DFT results

RS-DDH gives MgZnO₂ (magnesium zinc oxide) (R3̄m) a calculated lowest direct bandgap of 5.536 eV. In experiments on MgZnO2 (alloy, P63mc), the band gap is 4.5 eV (film).
HSE06 predicts that GaAl₂BP₄ (Pmm2) (at 1.5 GPa) has a calculated lowest direct bandgap of 1.638 eV.
LAK gives MgZn₂Se₂Te (P3m1) a calculated lowest direct bandgap of 1.296 eV.
evGW@r2SCAN predicts that In4Al3P6Sb (Cm) (+4.5% shear strain between [001] and [010]) has a calculated lowest direct bandgap of 1.971 eV.
LDA gives α-gallia (R3̄c) (-2.4% biaxial strain in the (10-10) plane) a calculated lowest direct bandgap of 3.276 eV. Experiment gives unstrained Ga2O3 (α (corundum), R-3c) a smallest direct gap of 5.3 eV.
LDA gives 8H-carborundum (P6₃mc) (at 5 GPa) a calculated lowest direct bandgap of 2.811 eV. Measurements on SiC (3C, F-43m) at ambient pressure find a smallest direct gap of 5.8 eV (X5v-X1c critical point transition, assigned with band calculation, reflectivity).
GW (G0W0@r2SCAN) gives B₅As₂Sb₃ (Imm2) a calculated lowest direct bandgap of 1.362 eV.
DD-PBE0 gives Mg₅S₃Se₂ (Cm) (+2.4% biaxial strain in the (001) plane, other dimensions held) a calculated lowest direct bandgap of 4.373 eV.
r2SCAN predicts that CaAl2Si2-type BaCd₂As₂ (P3̄m1) (at 1 GPa) has a calculated lowest direct bandgap of 0.774 eV. As measured, BaCd2As2 (P-3m1) at ambient pressure has a band gap of 0.73 eV (powder, photoluminescence).
HSE06 gives CdZn₅Se₃Te₃ (P3m1) a calculated lowest direct bandgap of 1.004 eV.
PBEsol gives CdHg₂Zn₂S₅ (cadmium mercury zinc sulfide) (R3m) a calculated lowest direct bandgap of 0.273 eV.
r2SCAN+D3(BJ)-ATM+SOC predicts that BaCuBSe₃ (C2/m) (at 6 GPa) has a calculated lowest direct bandgap of 0.822 eV.
B3LYP predicts that ZrSn₂C₃ (zirconium tin carbide) (Imm2) has a calculated lowest direct bandgap of 2.508 eV.
LDA predicts that MgAg₂SiS₄ (I4̄2m) (at 1 GPa) has a calculated lowest direct bandgap of 1.512 eV.
GW (G0W0@r2SCAN) gives ScInAlN₃ (scandium indium aluminum nitride) (P3m1) (-1% biaxial strain in the (0001) plane) a calculated lowest direct bandgap of 3.529 eV.
HSE06 predicts that Ga₃AlB₃N₇ (R3m) (at 12 GPa) has a calculated lowest direct bandgap of 4.979 eV.
HSE06 gives Ag2MgGeSe2Te2 (C2) (on the lattice of Ag2CdGeSe2Te2) a calculated lowest direct bandgap of 0.978 eV.
HSE12 gives Ba₂HFCl₂ (P4̄m2) (on the lattice of Sr2HFCl2) a calculated lowest direct bandgap of 5.063 eV.
LDA gives KSr2SbO (P4/mmm) a calculated lowest direct bandgap of 0.446 eV.
TASK predicts that Mg₃CdSSeTe₂ (Cm) (at 2 GPa) has a calculated lowest direct bandgap of 3.262 eV.
evGW0@PBEsol predicts that Na₃SbTe₃ (R3m) has a calculated lowest direct bandgap of 1.545 eV.
TPSS gives RbMgBi (P4/nmm) (-2.25% biaxial strain in the (110) plane, other dimensions held) a calculated lowest direct bandgap of 0.627 eV.
vdW-DF-C09 gives NaAg₄Br₅ (sodium silver bromide) (I4/mmm) (-0.8% biaxial strain in the (001) plane) a calculated lowest direct bandgap of 2.230 eV.
optB88-vdW predicts that Cs₃NaMoWO₈ (P3m1) has a calculated lowest direct bandgap of 4.684 eV.
HSEsol gives Cd₂HgSe₃ (cadmium mercury selenide) (Cc) (-0.75% biaxial strain in the (001) plane) a calculated lowest direct bandgap of 0.867 eV, a strain energy E_s of 0.906 meV/atom and a mean biaxial stress (tension positive) of -0.696 GPa.
r2SCAN+D4 predicts that NaLiSrSiO₄ (I4̄) (-2% biaxial strain in the (001) plane) has a calculated lowest direct bandgap of 5.871 eV.
HSE06 predicts that LiYS₂ (lithium yttrium sulfide) (I4̄2d) has a calculated lowest direct bandgap of 4.188 eV.
HSE06 gives Ra₄SrO₅ (radium strontium oxide) (I4/m) (on the lattice of Ba4SrO5) a calculated lowest direct bandgap of 3.090 eV.
PBEsol gives Al₂B₃N₅ (R3m) (-2.25% biaxial strain in the (0001) plane) a calculated lowest direct bandgap of 3.187 eV.
HSE06 gives Al₄P₂AsSb (I4̄2m) a calculated lowest direct bandgap of 1.722 eV.
HSE06 gives Mg₂ZnCdTe₄ (magnesium zinc cadmium telluride) (Pm) (+2.4% biaxial strain in the (001) plane, other dimensions held) a calculated lowest direct bandgap of 2.147 eV.
DD-r2SCANH+SOC gives ZnZrF6 (R-3) a calculated lowest direct bandgap of 12.36 eV.